1T-TaSe2 (P-3m1)
functional: rev-vdW-DF2
remark: without LO-TO splitting
highest zone-center phonon frequency: 262 cm-1

W4Se7Te (P3m1), -4.5% biaxial strain in the (0001) plane
functional: GFN1-xTB (tight binding)
energy relative to the unstrained cell: 54.01 meV/atom
mean in-plane stress, positive in tension: -11.24 GPa

SnSiO4 (F-43m)
functional: PBE+D3
volume: 22.7 Å³/atom

monoclinic KNbO$_{3}$ (C2/m)
functional: vdW-DF-C09
remark: doubtful: it includes the strain energy of another functional's geometry
energy relative to the R3m structure: 137.7 meV/atom

SnTe2 (Fd-3m), +1.5% biaxial strain in the (001) plane
functional: DFT-LDA
remark: doubtful
energy relative to the unstrained cell: 1.417 meV/atom

Bi$_{4}$S$_{3}$Te$_{3}$, 2D sheet
functional: HSE06 hybrid DFT
theoretical band gap: 0.94 eV

Sr3NbHf2O9 (P4/mmm)
functional: SevenNet-l3i5 (machine-learned potential)
volume: 14.0 Å³/atom

orthorhombic NbW$_{3}$Se$_{8}$ (Pmm2), -3% biaxial strain in the (010) plane, other dimensions held
functional: DFT-LDA
energy relative to the unstrained cell: 30.06 meV/atom
mean in-plane stress, positive in tension: -8.650 GPa

rhombohedral SnSi$_{4}$C$_{5}$ (R3m)
functional: PET-OMAD-S (machine-learned potential)
remark: without LO-TO splitting
highest zone-center phonon frequency: 898 cm-1

rhombohedral In$_{2}$Ga$_{2}$AlAs$_{5}$ (R3m)
functional: r2SCAN+D3(BJ)-ATM
hole mass (harmonic mean over directions): 0.106 m_e

orthorhombic Au$_{2}$CuIn (Pmmm)
functional: revTPSS
remark: doubtful: it includes the strain energy of another functional's geometry
formation energy: -0.10 eV/atom

cubic GeSe, at 2 GPa
functional: MACE-MPA-0 (machine-learned potential)
volume: 22.0 Å³/atom
expt.: GeSe (Pnma) at ambient pressure: volume 22.57 Å³/atom (diffraction)

orthorhombic Li$_{6}$SiTe (Pmmm)
functional: PET-MAD-S 1.6 (machine-learned potential)
lowest optical phonon at the zone centre (negative if imaginary): -74.86 cm⁻¹

hexagonal ScAl$_{3}$C$_{3}$ (P6$_{3}$/mmc), +2.25% biaxial strain in the (0001) plane
functional: DFT (PBEsol)
remark: without LO-TO splitting
highest zone-center phonon frequency: 799 cm-1

monoclinic In$_{3}$GaN$_{4}$ (Pm), -1% biaxial strain in the (001) plane
functional: DFT (PBEsol)
volume: 14.2 Å³/atom

hexagonal TaZrN$_{2}$ (P$\bar{6}$)
functional: RPBE
remark: doubtful: it includes the strain energy of another functional's geometry
formation energy: -1.19 eV/atom